Calculated properties

| compound | symmetry | system | method | remark | result | experimental value |
|---|---|---|---|---|---|---|
| Ga7P3As3Sb | Cm | - | r2SCAN meta-GGA | - | calculated largest gap near EF 0.206 eV; calculated HOMO-LUMO energy gap ΔEHL 0.206 eV | - |
| GeSi5C5Sn | P3 | Si-site P (P_Si) (site 1 of 3), 1 in 15 | HSE06 hybrid DFT | - | calculated largest gap near EF 2.467 eV; calculated HOMO-LUMO energy gap ΔEHL 0.000 eV | - |
| alpha-cristobalite silicon dioxide | - | - | HSE06 hybrid DFT | - | calculated largest gap near EF 7.401 eV; calculated HOMO-LUMO energy gap ΔEHL 7.401 eV | SiO2 (amorphous, fused silica): band gap 8.7 eV |
| strontium peroxide (SrO2) | Cmcm | Sr-site Ba (Ba_Sr), 25% Ba | GW (G₀W₀@HSE06) | - | calculated largest gap near EF 5.567 eV; calculated HOMO-LUMO energy gap ΔEHL 5.567 eV | - |
| Cs3AgF4 | Immm | neutral Cs vacancy (8-fold site), 32-atom cell | HSE06 hybrid DFT | - | calculated largest gap near EF 3.136 eV; calculated HOMO-LUMO energy gap ΔEHL 0.018 eV; total spin moment per cell 1 μ_B; largest on-site spin moment 0.305 μ_B | - |
| CaIrO3-type sodium zinc fluoride | - | neutral vacant Na site (Vac_Na), 30-atom cell | r²SCAN+rVV10 | doubtful | calculated largest gap near EF 5.101 eV | - |
| MgZnSe2 | Cm | neutral Mg vacancy (site 2 of 4), 32-atom cell | optB86b-vdW | doubtful: the moment doesn't fit the electron count, so bands are partly filled on this k-mesh | calculated largest gap near EF 1.400 eV; calculated HOMO-LUMO energy gap ΔEHL 0.000 eV | - |
| NaGeSbO5 | C2/c | O-site S (S_O) (site 2 of 3), 1 in 20 | r2SCAN meta-GGA | - | calculated largest gap near EF 2.250 eV; calculated HOMO-LUMO energy gap ΔEHL 2.250 eV | - |
| In2GeSiO7 | Cm | In-site Sc (Sc_In), 1 in 6 | DD-RSH-CAM | - | calculated largest gap near EF 6.409 eV; calculated HOMO-LUMO energy gap ΔEHL 6.409 eV | - |
| BaAl2S4 | P4/nbm | neutral S vacancy, 28-atom cell | HSE06 hybrid DFT | - | calculated largest gap near EF 3.202 eV; calculated HOMO-LUMO energy gap ΔEHL 3.202 eV | undoped BaAl2S4 (cubic, Pa-3): band gap 4.1 eV |
| PtS | P42/m | Sc substituting for Pt (site 2 of 3), 1 in 16 | optB88-vdW | - | calculated largest gap near EF 0.211 eV; calculated HOMO-LUMO energy gap ΔEHL 0.000 eV | PtS (tetragonal, B17, P42/mmc): band gap 0.64 eV (polycrystal, thermal gap, p-type) |
| pyrite-type SiN2 | - | N-site B (B_N), 1 in 16 | HSE06 hybrid DFT | - | calculated largest gap near EF 3.039 eV; calculated HOMO-LUMO energy gap ΔEHL 1.274 eV; total spin moment per cell 2 μ_B | - |
| BaScAuS3 | Cmcm | neutral S self-interstitial (S_i), 36-atom cell | mBEEF | - | calculated largest gap near EF 1.778 eV; calculated HOMO-LUMO energy gap ΔEHL 1.778 eV | - |
| Ba2LaRuO6 | R-3 | - | HSE06 hybrid DFT | not the ground state | calculated largest gap near EF 2.262 eV; calculated HOMO-LUMO energy gap ΔEHL 2.262 eV; largest on-site spin moment 2.205 μ_B | Ba2LaRuO6 (P-1): ordered moment 1.96 μB (powder, for Ru, neutron diffraction) |
| sodium peroxide (NaO) | Cmce | - | DD-PBE0 | - | calculated largest gap near EF 7.184 eV; calculated HOMO-LUMO energy gap ΔEHL 7.184 eV | - |
| Cd2Zn3SSe4 | C2 | neutral Se vacancy (next to 1 Cd and 3 Zn), 40-atom cell | DD-PBE0 | - | calculated largest gap near EF 2.211 eV; calculated HOMO-LUMO energy gap ΔEHL 2.211 eV | - |